DFT results

| crystal | symmetry | theory | remark | result | measured |
|---|---|---|---|---|---|
| ScTa2Ru2 | Cmcm | DFT (r2SCAN) | - | interband contribution to ε2 at 3 eV 25; interband contribution to ε2 at 5 eV 15 | - |
| BaRhAl₄Si₂ | P4/mmm, #123 | DFT (r2SCAN) | - | reflectivity for light of wavelength 450 nm 49 %; reflectivity for light of wavelength 550 nm 50 %; reflectivity for light of wavelength 633 nm 51 %; reflectivity for light of wavelength 650 nm 50 % | - |
| V6Al2Sn | C2/m | DFT (r2SCAN) | - | atomic volume 14.9 A^3/atom | - |
| RhIrGe₂ | Pmn2₁, #31 | DFT (r2SCAN) | - | CIELAB lightness 74; a* 0.00; yellowness (b*) -1; C* value in CIELAB color space 1 | - |
| C4H8Cl2O2Sn | P21/c | r2SCAN+rVV10 | - | atomic volume 11.9 A^3/atom | volume 12.81 Å³/atom (298 K, diffraction) |
| Y6GeTe5 | C2/m | r2SCAN+rVV10 | - | G 35.7 GPa; modulus of elasticity in tension 90.6 GPa; negative ratio of transverse to axial strain 0.27; volumetric mass density 6.04 g/cm³; bulk modulus 65.2 GPa; universal elastic anisotropy index 1.5 | - |
| Ca₃ScTe₄ | Cmmm, #65 | r2SCAN+rVV10 | - | Ca-3d N(EF) per eV per Ca atom 0.23; Sc-3d N(EF) per eV per Sc atom 1.74; Te-5s N(EF) per eV per Te atom 0.002; Te-5p N(EF) per eV per Te atom 0.036 | - |
| Ti₅MnCo₄ | P4/mmm, #123 | DFT (r2SCAN) | - | atomic volume 13.2 A^3/atom | - |
| NaBi2Sb3O11 | Pn-3 | DFT (r2SCAN) | - | B/G ratio 2.08; vl 5.20 km s⁻¹; shear sound velocity 2.82 km s⁻¹; average acoustic velocity 3.14 km s⁻¹; Debye temperature 401 K; minimum phonon thermal conductivity 1.1 W m-1 K-1 | - |
| ScFeCoP₂ | I4̄m2, #119 | DFT (r2SCAN) | - | mean ε2 over 800–2500 nm (interband only, no Drude term) 31 | - |
| ScPd₆Al₅ | Cmmm, #65 | DFT (r2SCAN) | - | elastic constant C11 248 GPa; elastic constant C12 86.7 GPa; elastic constant C13 142 GPa; elastic constant C22 250 GPa; elastic constant C23 145 GPa; elastic constant C33 192 GPa | - |
| Cu₃Ir₄O₁₂ | Im3̄, #204 | r2SCAN+U | - | interband contribution to ε2 at 0.5 eV 44; interband contribution to ε2 at 0.75 eV 14; interband contribution to ε2 at 1 eV 8.0; interband contribution to ε2 at 1.25 eV 4.9; interband contribution to ε2 at 1.5 eV 2.9; interband contribution to ε2 at 2 eV 2.5 | - |
| Li5GaS4 | P21/m | DFT (r2SCAN) | - | mean Bader charge on lithium atoms 0.89 e; mean Bader charge on gallium atoms 1.28 e; mean Bader charge on sulfur atoms -1.43 e | - |
| W2MoAl8 | C2/m | DFT (r2SCAN) | metallic, and in good metals electrons carry most of the heat | B/G ratio 1.34; vl 6.81 km s⁻¹; shear sound velocity 4.16 km s⁻¹; average acoustic velocity 4.60 km s⁻¹; Debye temperature 556 K; minimum phonon thermal conductivity 1.4 W m-1 K-1 | - |
| Ga₂HfBr₄Cl₂ | C2/m, #12 | hybrid DFT (HSE06) | - | theoretical minimum direct band gap 3.73 eV; theoretical electronic band gap Eg with SOC included 3.51 eV; theoretical smallest direct gap including spin–orbit coupling (SOC) 3.70 eV | - |
| Ca4Au3Bi | I4/mmm | DFT (r2SCAN) | - | volume-normalised absorption cross-section of a small spherical particle in water over 400–700 nm 31 μm²/μm³; volume-normalised absorption cross-section of a small spherical particle in water over 700–1350 nm 5.1 μm²/μm³ | - |
| MnIrGa | P6̄2m, #189 | DFT (r2SCAN) | - | atomic volume 14.5 A^3/atom | - |
| C16H16O2 | P21/c | r2SCAN+rVV10 | - | energy above the hull (EAH) 169 meV/atom; cohesive energy (E_coh) 5.03 eV atom⁻¹; volumetric mass density 1.36 g/cm³ | - |
| GdNi4As2 | P42/mnm | DFT (r2SCAN) | - | mean Bader charge on gadolinium atoms 1.57 e; mean Bader charge on nickel atoms -0.04 e; mean Bader charge on arsenic atoms -0.71 e | - |
| SmZnTl | P6₃/mmc, #194 | DFT (r2SCAN) | - | spectral width of the hyperbolic regime 0.00 eV; mean ε2 over 800–2500 nm (interband only, no Drude term) 36 | - |
| Ba2OsH6 | Fm-3m | hybrid DFT (HSE06) | - | theoretical band gap 3.10 eV | - |
| C₁₂H₃₀N₂O₁₄ | P1̄, #2 | r2SCAN+rVV10 | - | elastic constant C24 -0.1 GPa; elastic constant C25 -0.4 GPa; elastic constant C26 0.4 GPa; elastic constant C34 2.0 GPa; elastic constant C35 -1.7 GPa; elastic constant C36 -0.4 GPa | - |
| EuPtH₆ | R3̄m, #166 | DFT (r2SCAN) | - | Eu spin moment magnitude (with SOC) 6.73 Bohr magnetons; net spin magnetisation including spin-orbit coupling 6.98 μB per formula unit | - |
| C4H5ON2I | P-1 | r2SCAN+rVV10 | - | conduction-band effective mass 1.70 m_e | - |
| CaRhO₃ | P6₃22, #182 | DFT (r2SCAN) | - | maximum spin moment within an atomic sphere 0.56 Bohr magnetons | - |
| NaNpF6 | Fm-3m | DFT (r2SCAN) | - | Np spin moment magnitude (with SOC) 1.65 Bohr magnetons; net spin magnetisation including spin-orbit coupling 1.88 μB per formula unit | - |
| FrSm₂CuS₄ | Cmcm, #63 | r2SCAN+rVV10 | - | a-axis hole mass mh,a 1.2 m_e; hole eff. mass (c direction) 3.1 m_e; hole effective mass along the b axis 4.7 m_e | - |
| HfZr₂Rh | Cmcm, #63 | DFT (r2SCAN) | - | DOS at EF with SOC 0.98 per eV per atom; binding energy per atom relative to free atoms (SOC included) 6.06 eV atom⁻¹ | - |
| Eu₄Ir₈As₇ | P2₁/m, #11 | DFT (r2SCAN) | - | nearest-neighbour Ir–As distance 2.39 Å; nearest-neighbour Eu–As distance 2.89 Å | - |
| La₂CuAg₂ | Amm2, #38 | DFT (r2SCAN) | - | position of the reflectivity dip 410 nm; dip reflectivity R_dip 39 % | - |
| MnFe2Co | I4/mmm | DFT (r2SCAN) | - | G 85.8 GPa; modulus of elasticity in tension 217 GPa; negative ratio of transverse to axial strain 0.26; volumetric mass density 7.98 g/cm³; bulk modulus 151 GPa; universal elastic anisotropy index 2.3 | - |
| K2ScNpSe4 | P2/m | r2SCAN+rVV10 | - | energy above the hull (EAH) 21 meV/atom; cohesive energy (E_coh) 4.55 eV atom⁻¹; volumetric mass density 5.01 g/cm³ | - |